1. Rh2InSn2 (Pmmn), (010) surface plane: r2SCAN surface energy 0.90 J/m²
2. ordered ZnSnAs0.5P1.5 (C2), (30-1) surface plane: r2SCAN surface energy 0.82 J/m²
3. CaBe2N2 (I4/mcm): DD-RSH-CAM calculated band gap 4.47 eV
4. Ti4SnO10 (P-1), (111) surface plane: r2SCAN surface energy 0.93 J/m²
5. MnCo5Al6 (Cmmm): r2SCAN largest atomic moment 3.14 μB, magnetisation 0.14 T, size of the spin polarisation at Fermi level 50 %, lead of parallel spins over the best other order 11 meV per magnetic atom
6. KSrFe4As4 (P4/mmm): r2SCAN magnetic moment 0.00 μB per atom
7. ordered BaZr0.5Ti0.5O3 (Fm-3m): HSE06 calculated band gap 3.87 eV; vs measured: BaZr0.5Ti0.5O3 (alloy, Pm-3m): band gap 3.3 eV (diffuse reflectance)
8. RuCuGa2 (Cmme): r2SCAN formation energy -0.28 eV per atom
9. YZnSn2 (P4/nmm): r²SCAN+rVV10 shear modulus 38 GPa, Young's modulus 97 GPa
10. Y4BeS2 (Cmcm): r2SCAN (remark: the magnetic order is undecided) magnetic moment 0.10 μB per atom
11. palmierite-type barium orthovanadate: r2SCAN depth of the self-trapped electron's level 1.74 eV, electron self-trapping energy 0.72 eV, depth of the level of an electron self-trapped on V 1.74 eV
12. Sr2Au6Si3 (R-3c): r2SCAN formation energy -0.47 eV per atom